Calculated properties

Within r²SCAN, Zr2Mn3Ni [P63/mmc, no. 194] is found to have an E_f of -0.24 eV per atom.
Within HSE06, Cs4NaPbNS3 [P-1] is found to have a calculated lowest direct bandgap of 1.35 eV and a theoretical density of 3.96 g/cm³.
FeIn2SiSe6 [P-1, no. 2] was studied in r²SCAN+rVV10, where its calculated band gap equals 0.10 eV.
HfZr2O6 [P21/c, no. 14] was studied in r²SCAN, where its E_f equals -3.76 eV per atom.
Within r²SCAN, Ca3Ag4Au3 [Pnma, no. 62] is found to have an E_f of -0.48 eV per atom.
ScZnPS [P3m1] was studied in r²SCAN+rVV10, where its magnetization M equals 0.00 μB per atom.
Ga3ZrO6 [Pc, no. 7] was studied in r²SCAN, where its E_f equals -2.48 eV per atom.
Within r²SCAN+rVV10, Th2AsON (01-12) [P3m1, no. 156] is found to have a surface energy of 1.33 J m-2.
As measured, Zn3N2 (cubic, Ia-3) has a density of 6.222 g/cm³. Zn3N2 [R-3m, no. 166] was studied in r²SCAN, where its theoretical density equals 6.27 g/cm³, its cohesive energy per atom equals 2.72 eV per atom and its density of states at the Fermi level equals 0.09 per eV per atom.
Within the RPA on formation and cohesion (on r²SCAN's orbitals), TiMo2N4 [Pnnm, no. 58] (remark: from hcp Ti) is found to have a RPA-calculated E_form of -0.84 eV per atom.
Ag4Se [P-6] was studied in r²SCAN+rVV10, where its V/N equals 19.8 Å^3/atom.
Within r²SCAN+rVV10, Li2MgAs2 [P31m, no. 157] is found to have an O2 uptake by weight in the first reaction step of 8.5 %.
SnS3 [P21/m] was studied in HSE06, where its calculated band gap equals 1.30 eV.
When NbB (Cmcm) is measured, the work function is 3.58 eV (extrapolated to 0 K from linear high-temperature dependence). The (110) surface of NbB [I41/amd] was studied in r²SCAN, where its work function equals 4.12 eV.
In the lab, CaTe (Fm-3m) shows an optical gap of 4.1 eV. NaCl-type CaTe was studied in HSE06, where its calculated band gap equals 2.29 eV.
Within r²SCAN+rVV10, LiYZrON2 [P3m1, no. 156] is found to have an E_f of -2.23 eV per atom.